orthorhombic AlB2PAs2 (space group #44), +3.6% uniaxial strain along [010], other dimensions held by HSEsol => computed lowest direct bandgap 1.760 eV
tetragonal Pd2Au (space group #139) by HSE06 hybrid DFT => computed VBM–CBM gap 0.00 eV
monoclinic InAlS2 (space group #9) by GGA-PBEsol => computed lowest direct bandgap 1.403 eV
SrCaAl (space group P4/nmm) by r²SCAN+D3(BJ) => atomic volume 35.2 A^3/atom
monoclinic NaGaAs (space group #12), at 6 GPa by r2SCAN meta-GGA (remark: without LO-TO splitting) => highest-frequency Γ mode without LO–TO splitting 289 1/cm
LuSbO4 (space group P2/c) by AM05 => electron effective mass m* 0.37 mₑ
rhombohedral LaAgNiZn (space group #160) by HSE12s => lowest optical phonon frequency at Γ (imaginary shown as negative) 88.37 1/cm
tetragonal VGeAs (space group #107), on the lattice of NbGeAs by r2SCAN meta-GGA (remark: without LO-TO splitting) => highest-frequency Γ mode without LO–TO splitting 206 1/cm
hexagonal Ti4InSnC2 (space group #187) by PET-MAD-S 1.6 (machine-learned potential) => Voigt–Reuss–Hill shear modulus 89.45 GPa, aggregate Young's modulus Y (VRH) 215.7 GPa, C11 244.7 GPa, C12 68.44 GPa, C13 60.38 GPa, C33 231.1 GPa
monoclinic MgBiSbF8 (space group #8) by RS-DDH+SOC => computed VBM–CBM gap 6.62 eV
4H-Ge (space group P63/mmc) by r²SCAN0 => computed VBM–CBM gap 1.37 eV
trigonal SnGeC4 (space group #156) by HSE06 hybrid DFT => atomic volume 10.9 A^3/atom
ScSbSe (space group P4/nmm), +4.5% uniaxial strain along [001] by r²SCAN+SOC (remark: doubtful) => energy difference ΔE with respect to the unstrained lattice 13.81 meV/atom
monoclinic Zr2PbGeS6Se2 (space group #8) by r²SCAN+D3(BJ) => atomic volume 23.7 A^3/atom
cubic aluminum orthovanadate (space group #216), at 3 GPa by HSE06 hybrid DFT => atomic volume 20.2 A^3/atom
ε-InSe (space group P-6m2), -3% uniaxial strain along [0001], other dimensions held by M06-HF => computed lowest direct bandgap 5.694 eV [experimental value: unstrained InSe (P-6m2): band gap 1.31 eV (4 K, near-band-edge photoluminescence peak)]
cubic Al4N3P (space group #215), +2.25% biaxial strain in the (001) plane by PET-MAD-S 1.6 (machine-learned potential) => orientation-averaged phonon thermal conductivity at 300 K 77.34 W/m·K, in-plane (⊥ c) lattice thermal conductivity at 300 K 78.48 W/m·K, κ_L,c(300 K) 75.06 W/m·K, lattice thermal conductivity (κ_xx + κ_yy + κ_zz)/3 at 300 K with one isotope per element 77.36 W/m·K
tetragonal Hf2Ti2CN3 (space group #99) by GGA-PBEsol => atomic volume 10.6 A^3/atom
hexagonal Pd2Cu (space group #194) by GGA-PBEsol => electronic density of states near the Fermi level (within about 0.2 eV) 1.068 states/eV per atom, ħω_p (directional average) 6.444 eV, unscreened plasma energy in the basal plane 6.928 eV, Drude plasma energy ħω_p along the c axis 5.348 eV, ρ_0λ averaged over transport directions 6.142 10⁻¹⁶ Ω m², resistivity–mean free path product in the basal plane 5.341 10⁻¹⁶ Ω m²
tetragonal CuCd2GaS4 (space group #82) by GGA-PBEsol => C13 62.64 GPa, C33 88.99 GPa, C44 36.08 GPa, ν (Hill average) 0.345, longitudinal acoustic velocity (polycrystalline average) 4.735 km/s, speed of sound (shear waves, polycrystal) 2.304 km/s
tetragonal InAl2PAs2 (space group #119), -3% uniaxial strain along [110] by M05 => computed lowest direct bandgap 2.837 eV
trigonal LaSnSbO6 (space group #149) by PET-MAD-S 1.6 (machine-learned potential) => lowest optical phonon frequency at Γ (imaginary shown as negative) 132.5 1/cm, orientation-averaged phonon thermal conductivity at 300 K 8.731 W/m·K, in-plane (⊥ c) lattice thermal conductivity at 300 K 9.701 W/m·K, κ_L,c(300 K) 6.789 W/m·K, lattice thermal conductivity (κ_xx + κ_yy + κ_zz)/3 at 300 K with one isotope per element 8.791 W/m·K
rhombohedral Sn3TeSe8 (space group #166) by r²SCAN+rVV10 (remark: without LO-TO splitting) => highest-frequency Γ mode without LO–TO splitting 248 1/cm
CaZnSn (space group P63/mmc) by r2SCAN meta-GGA => atomic volume 25.1 A^3/atom [experimental value: CaZnSn (P63mc): volume 23.86 Å³/atom (diffraction)]
monoclinic K2HfF4BrCl (space group #8) by r2SCAN meta-GGA => computed VBM–CBM gap 5.78 eV
tetragonal HfSc3Ga4Sb4 (space group #107) by HSE06 hybrid DFT => atomic volume 22.0 A^3/atom
triclinic Rb2Sb2STe3 (space group #1) by AK13 => electron effective mass m* 0.80 mₑ
orthorhombic Ta3Ru4Al (space group #65) by SevenNet-0 (machine-learned potential) => atomic volume 15.3 A^3/atom
rhombohedral ScAlCO (space group #166) by HSE06 hybrid DFT => atomic volume 11.6 A^3/atom [experimental value: volume 11.55 Å³/atom (293 K, diffraction)]
TaMo6 (space group R-3m), -1% biaxial strain in the (0001) plane by r2SCAN meta-GGA => unit cell dimension a 4.438 Å, unit-cell edge length c 19.41 Å, crystallographic density D_x 11.39 g/cm^3, ⟨d_NN⟩ 2.714 Å, shortest Ta nearest-neighbour distance 2.733 Å, distance from Ta to its farthest first-shell neighbor 2.796 Å
Sn3PtS6Se2 (space group P3m1), -1.2% uniaxial strain along [11-20] by r²SCAN+D3(BJ) => ⟨ε_⊥⟩ 0.355 %
trigonal Hf4ZrS5Se5 (space group #156) by r²SCAN+D3(BJ) => computed VBM–CBM gap 0.57 eV